compound & space group & method & remark & result & experimental value \\
\hline
cubic barium zirconate & Pm$\bar{3}$m, no. 221 & vdW-DF-cx & - & mean atomic volume 15 Å³/atom & volume = 14.73 Å³/atom (diffraction) \\
Pd2Si & P-62m & PET-OMat-S (machine-learned potential) & - & mean atomic volume 14 Å³/atom & volume = 13.94 Å³/atom (diffraction) \\
3C-silicon carbide & - & PBEsol & - & formation energy per atom -0.3 eV per atom & formation enthalpy = -65.3 kJ/mol, or -0.338 eV/atom (β, cubic, 298 K) \\
InGaAlSb$_3$ & P3m1, no. 156 & PBEsol & without LO-TO splitting & maximum zone-center phonon frequency (no LO-TO splitting) 302 1/cm & - \\